Compound	Space group	System	Method	V/N [A^3/atom]	expt.
cubic VO₂	Fm-3m, No. 225	-	PBEsol	8.6	VO2 (P21/c): volume = 9.79 Å³/atom (diffraction)
rock salt GeC	-	-	GFN1-xTB (tight binding)	10.6	-
MgZn2O3	Imm2	-1.2% uniaxial strain along [001]	PBEsol	11.8	-
orthorhombic ScTaB₄	Pmmm, No. 47	-	PET-OMAD-S (machine-learned potential)	9.2	-
rhombohedral Sb	R-3m, No. 166	-	PBE	32.5	volume = 29.96 Å³/atom (4 K, diffraction)
Rb2Pd3Te4	Fddd	+2% uniaxial strain along [100]	PBE	33.4	-
rhombohedral InGaZnO₄	R3m, No. 160	-	PBE	12.3	-
TiTaNbNi9	P4mm	-	r²SCAN	11.9	-
tetragonal Cu₂PbGeS₄	I-4, No. 82	(001) in-plane biaxial strain of +1.2%	r²SCAN	21.9	-
B3AsSb2	P3m1	-	PET-OMAD-S (machine-learned potential)	16.4	-
orthorhombic PbPt₂O₃	Cmmm, No. 65	-	MACE-MPA-0 (machine-learned potential)	16.0	-
rhombohedral ordered ZnS₀.₆Se₀.₄	R3m, No. 160	-	PBE	21.5	-
rhombohedral LuAl₃O₆	R3, No. 146	-	PBEsol	9.5	-
orthorhombic CuGaSSe	I2₁2₁2₁, No. 24	-	PBEsol	20.1	-
Cs2NaInCl6	P4/mmm	at 8 GPa	r²SCAN	24.3	-
Zr3NiSi4	Pm	-	PBE	16.8	-
orthorhombic Ti₂PtNiSi₂	Pmn2₁, No. 31	(010) in-plane biaxial strain of -1.5%	BLYP	14.6	-
trigonal Ta₂NbMoP₄	P3m1, No. 156	(0001) in-plane biaxial strain of +3%	AM05	15.6	-
rhombohedral Nb₂CB	R-3m, No. 166	-	r²SCAN	11.7	-
rock salt SnAs	Fm-3m, No. 225	-	r²SCAN	23.7	-
orthorhombic LiBiTeO₆	Imma, No. 74	(001) in-plane biaxial strain of +1%	PBEsol	15.7	-
rock-salt ZrN	Fm-3m	-3% biaxial strain in the (001) plane	r²SCAN	11.5	unstrained ZrN (Fm-3m): volume = 11.99 Å³/atom (diffraction)
trigonal YScGaN₃	P3m1, No. 156	(0001) in-plane biaxial strain of +0.75%	PBE	12.1	-
tetragonal ZnGeSe₂	P4mm, No. 99	-	r²SCAN+rVV10	23.7	-
ZrW2VSi4	Pmm2	at 4 GPa	PET-OMat-S (machine-learned potential)	15.1	-
rhombohedral ScBi₂BO₆	R3, No. 146	-	PET-OMat-S (machine-learned potential)	14.4	-
tetragonal Al₆P₅As	P-4m2, No. 115	at p = 2 GPa	GFN1-xTB (tight binding)	20.9	-
tetragonal LiCoAs	P4/nmm, No. 129	-	PBEsol	13.8	-
monoclinic ordered MoSi₀.₅Ge₁.₅	Pm, No. 6	at p = 15 GPa	CHGNet 0.3.0 (machine-learned potential)	14.4	-
orthorhombic CsRb₅Au₂Ge₈	Pmm2, No. 25	-	PBEsol	32.6	-
ScAl3C3	P63/mmc	-	MACE-MPA-0 (machine-learned potential)	11.6	volume = 11.68 Å³/atom (diffraction)
RhCo7	Fmmm	-	PET-OMat-S (machine-learned potential)	11.4	-